Calculated properties

Calculations on the (001) surface of cotunnite HfO2 in Pnma (13.0 Å film) with HSE06@PBE yield an electron affinity of 3.39 eV. In the lab, HfO2 (phase not stated) shows an electron affinity of 2.7 eV.
With HSE, we obtain for a two-dimensional structure of ordered Sn0.5Ge0.5Te (remark: doubtful) an electron affinity of 3.06 eV.
With GGA-PBE, we obtain for a beta-Ga2O3(1 0 0) slab in C2/m (11.9 Å slab) an electron affinity of 4.78 eV. As measured, it has an electron affinity of 4 eV (single crystal, (100) face, photoemission spectroscopy).
Calculations on a sheet of Bi2Sb2S3Te3 in Cm (1 layer) with PBEsol+D3(BJ) yield an electron affinity of 4.60 eV.
Calculations on a two-dimensional structure of TlI in Cmcm (1-layer) with LDA yield an electron affinity of 2.84 eV. When TlI (Cmcm) is measured, the electron affinity is 3 eV (p-type).
With PBE+D3, we obtain for an orthorhombic ZnSb(1 0 0) slab in Pbca (9.4 Å slab) an electron affinity of 3.96 eV.
Calculations on the (110) surface of AlSb in F-43m (8.7 Å film) with PBEsol+D3 yield an electron affinity of 4.22 eV. Experimentally, it has an electron affinity of 3.65 eV (single crystal, (110) face, photoelectric threshold minus gap).
Calculations on a LiBeAs(1 0 0) slab in P4/nmm (11.3 Å slab) with HSE06@PBE yield an electron affinity of 2.68 eV.
Calculations on the (010) surface of CdSb in Pbca (4.1 Å film) with vdW-DF-cx yield an electron affinity of 3.47 eV.
Calculations on a B1 PbTe(0 0 1) slab (16.1 Å slab) with vdW-DF-cx yield an electron affinity of 3.86 eV. As measured, PbTe (cubic, Fm-3m) has an electron affinity of 4.6 eV (298 K).
With HSE06@PBE, we obtain for a zinc-blende InP(1 1 0) slab (4.2 Å slab) an electron affinity of 3.39 eV. Experimentally, the (110) surface of InP (F-43m) has an electron affinity of 4.38 eV (single crystal, (110) face, photoelectric threshold minus gap).
Calculations on a sheet of CaCl2 in R-3m (5 layers) with LDA yield an electron affinity of 2.98 eV.
Calculations on an ordered Ga0.2Al0.8As(1 0 0) slab in Imm2 (6.0 Å slab) with GGA-PBE yield an electron affinity of 5.06 eV.
With GGA-PBE, we obtain for a BaMg2Sb2(10-11) slab in P-3m1 (7.4 Å slab) an electron affinity of 3.55 eV.
With GGA-PBEsol, we obtain for an ordered AlP0.5As0.5(11-20) slab in P3m1 (7.9 Å slab) an electron affinity of 4.00 eV.
With GGA-PBEsol, we obtain for a hexagonal ZnTe(10-10) slab in P63mc (11.1 Å slab) an electron affinity of 3.48 eV. As measured, ZnTe (cubic, F-43m) has an electron affinity of 3.5 eV.
Calculations on an InGaAsSb(11-20) slab in P3m1 (4.4 Å slab) with PBE+D3 yield an electron affinity of 3.72 eV.
With PBE+D3(BJ), we obtain for a two-dimensional structure of HfSSe in C2/m (3-layer slab) an electron affinity of 5.19 eV.
Calculations on a wurtzite InAs(10-10) slab in P63mc (15.1 Å slab) with HSE yield an electron affinity of 4.29 eV. When InAs (cubic, F-43m) is measured, the electron affinity is 4.9 eV.
With HSE06@PBE, we obtain for a slab cut parallel to the (10-10) plane of AlAs (~14 Å thick, outermost As replaced by Sb) an electron affinity of 3.49 eV.
With HSE06@PBE, we obtain for a two-dimensional structure of Zr3PtSe8 an electron affinity of 4.74 eV.
Calculations on a rock-salt KCl(0 0 1) slab (18.7 Å slab) with r²SCAN yield an electron affinity of 0.71 eV. As measured, KCl (Fm-3m) has an electron affinity of 0.6 eV (published photoelectric threshold minus luminescence-excitation gap).
With GGA-PBEsol, we obtain for the (010) surface of Ga2Al2P3As in Cm (5.9 Å film) an electron affinity of 4.99 eV.
Calculations on an ordered Ge0.5Si0.5O2(0 1 0) slab in P21/c (8.7 Å slab) with GGA-PBEsol yield an electron affinity of 5.58 eV.
Calculations on a (001) film of AgCl (about 11 Å thick, with Na for the outermost Ag) with revPBE yield an electron affinity of 3.21 eV.
Calculations on a rutile GeO2(1 0 0) slab (6.7 Å slab) with HSE yield an electron affinity of 5.96 eV.
With GGA-PBEsol, we obtain for a PbSnSSe(11-20) slab in R3m (4.2 Å slab) an electron affinity of 3.39 eV.
Calculations on the (100) surface of Na2MgCl4 in Pbam (13.7 Å film) with PBEsol+D3 yield an electron affinity of 2.36 eV.
Calculations on the (110) surface of ScAlN2 in P4/mmm (10.7 Å film) with LDA yield an electron affinity of 2.71 eV.
Calculations on a two-dimensional structure of Sn3S2Se4 with GGA-PBE yield an electron affinity of 5.25 eV.
Calculations on a MgO(0 0 1) slab in Fm-3m (10.5 Å slab) with r²SCAN yield an electron affinity of 1.15 eV. As measured, MgO (Fm-3m) has an electron affinity of 1 eV.
Calculations on a two-dimensional structure of SnAsSe3 in R-3 (2-layer slab) with LDA yield an electron affinity of 4.78 eV.